Calculated properties

In experiments on PtS2 (P-3m1), the highest zone-centre phonon is 343 cm⁻¹ (film, Raman). We ran SCAN on 1T-platinum(IV) sulfide (remark: without LO-TO splitting) and found that its highest zone-center phonon frequency is 347 cm⁻¹. In experiments on UAl3 (Pm-3m), the formation enthalpy is -105.5 kJ/mol, or -0.2734 eV/atom (cubic, 298 K). When uranium trialuminide (Pm-3m) is calculated with r²SCAN+rVV10, the formation energy is -0.25 eV per atom. When NaYbP2S6 (P-1) is calculated with PBE+D3, the net magnetic moment is 0.09 μB per atom. In the lab, BaSO4 (Pnma) shows a = 8.88 Å (oP24, on the paper's own axes). When barite (barium sulphate) is calculated with rev-vdW-DF2, the lattice constant a is 8.884 Å, the lattice constant b is 5.448 Å and the lattice constant c is 7.164 Å. We ran revPBE on neodymium orthovanadate (I41/amd) and found that its formation energy is -2.88 eV per atom. As measured, CdCO3 (R-3c) has a = 4.923, c = 16.287 Å (calcite type). We ran RPBE on otavite (CdCO3) (R-3c) and found that its lattice constant a is 5.048 Å and its lattice constant c is 17.098 Å. We ran PBEsol on chalcopyrite zinc silicon diphosphide (I-42d) and found that its elastic constant C33 is 142 GPa, its elastic constant C44 is 71.7 GPa and its elastic constant C66 is 70.2 GPa. As measured, CuBaSeF (P4/nmm) has a band gap of 3.0 eV (P4/nmm, 298 K, bulk, undoped). When CuBaSeF (P4/nmm) is calculated with r²SCAN0, the calculated least direct gap is 3.52 eV. Measurements on SnTe (Fm-3m) find a band gap of 0.3 eV (NaCl type). When cubic tin monotelluride (using the r²SCAN-relaxed structure) is calculated with QSGW, the calculated least direct gap is 0.39 eV. Experimentally, MnPSe3 (R-3) has a = 6.38, c = 20.023 Å (295 K, powder X-ray diffraction). We ran rVV10 on MnPSe3 (R-3) and found that its lattice constant a is 6.434 Å and its lattice constant c is 19.901 Å. In the lab, Bi4O9B2 (P21/c) shows a volume of 13.55 Å³/atom (diffraction). When Bi4O9B2 (P21/c) is calculated with HSE06, the volume is 13.8 Å³ per atom. When C14 TiCr2 (P63/mmc) is calculated with LDA, the net magnetic moment is 0.00 μB per atom. We ran PBEsol on Ti4Sm2BaO12 (Pm) and found that its electronic permittivity is 6.11. As measured, GaS (P63/mmc) has a static permittivity of 8.63 (average over crystal directions). When 2H-gallium monosulfide is calculated with PBE, the static dielectric constant is 7.4. We ran r²SCAN-L on L21 GaVNi2 and found that its net magnetic moment is 0.00 μB per atom. In experiments on BP (F-43m), the smallest direct gap is 4.25 eV (film, photo- and electroreflectance). We ran optB88-vdW on zinc-blende boron monophosphide and found that its calculated least direct gap is 3.48 eV. We ran HSEsol on CuCdSe2O6 (P21/c) and found that its calculated least direct gap is 3.92 eV. Measurements on KV2O13I3 (Ima2) find a = 14.136, b = 10.201, c = 8.064 Å (293 K, diffraction, on the paper's own axes). We ran r²SCAN+rVV10 on KV2O13I3 (Ima2) and found that its lattice constant a is 13.766 Å, its lattice constant b is 10.113 Å and its lattice constant c is 7.941 Å. We ran rev-vdW-DF2 on ErAG (Ia-3d) and found that its formation energy is -3.50 eV per atom. In the lab, ZrO2 (Fm-3m) shows a band gap of 5.8 eV (cubic fluorite, indirect). When cubic ZrO2 (Fm-3m) is calculated with HSEsol, the calculated band gap is 5.01 eV. As measured, Bi2O3 (P21/c) has a = 5.849, b = 8.166, c = 7.51 Å (monoclinic alpha, P21/c setting, on the paper's own axes). When bismite (bismuth trioxide) is calculated with r2SCAN, the lattice constant a is 5.874 Å, the lattice constant b is 8.218 Å and the cell angle β is 112.86 degrees. Measurements on TiCu3LiS4 (P-43m) find a = 5.506 Å (single crystal, 293 K, single-crystal X-ray diffraction). When TiCu3LiS4 (P-43m) is calculated with PBE, the lattice constant a is 5.515 Å. When Bi12SiO20 (I23) is calculated with B3LYP, the calculated least direct gap is 4.30 eV. In experiments on LiCaAlF6 (P-31c), a = 5.02, c = 9.67 Å (colquiriite). When LiCaAlF6 (P-31c) is calculated with vdW-DF2, the lattice constant a is 5.092 Å and the lattice constant c is 9.764 Å. In experiments on HfN (Fm-3m), a = 4.51 Å (NaCl type, powder, 302 K, X-ray diffraction). When delta-hafnium mononitride is calculated with PBE+D3, the lattice constant a is 4.517 Å. We ran PBEsol on Ti4CdCu3O12 (Im-3) and found that its formation energy is -2.12 eV per atom. As measured, CrAs (Pnma) has a volume of 15.57 Å³/atom (diffraction). We ran HSE06 on CrAs (Pnma) and found that its volume is 17.0 Å³ per atom. When CsSbSe2 (P21/c) is calculated with HSE06, the calculated band gap is 1.98 eV. In experiments on TiNi (Pm-3m), the formation enthalpy is -67 kJ/mol, or -0.347 eV/atom (B2). When CsCl-type nickel titanium is calculated with PBEsol, the formation energy is -0.36 eV per atom. When perovskite barium zirconium trisulfide is calculated with HSE06+D3, the formation energy is -2.13 eV per atom. When L21 SnCuRh2 is calculated with r²SCAN+D3, the formation energy is -0.39 eV per atom. Experiment gives YAl2 (Fd-3m) a formation enthalpy of -160.4 kJ/mol (Calvet calorimetry). When yttrium dialuminide (Fd-3m) is calculated with rVV10, the formation energy is -0.53 eV per atom.